- Ba5O(PO4)3 in P63/m: DFT-r2SCAN V/N 17 Å^3/atom
- LaYCu4 in C2/m, #12: DFT-r2SCAN V/N 19 Å^3/atom
- PbSn4O10 in P42/mnm: r²SCAN+rVV10 V/N 12 Å^3/atom
- Sc6Sb3N5 in P-3m1, #164: DFT-r2SCAN V/N 15 Å^3/atom
- SrSnS2 in R-3m, #166: r²SCAN+rVV10 V/N 26 Å^3/atom
- GeTa2O6 in C2/c, #15: r²SCAN+rVV10 V/N 12 Å^3/atom
- KSb in P3221, #154: HSE06+D3 V/N 37 Å^3/atom; vs experiment: KSb (P21/c): volume = 37.39 Å³/atom (diffraction)
- GaTeCl in Pnnm: r²SCAN+rVV10 V/N 29 Å^3/atom; vs experiment: volume = 28.80 Å³/atom (diffraction)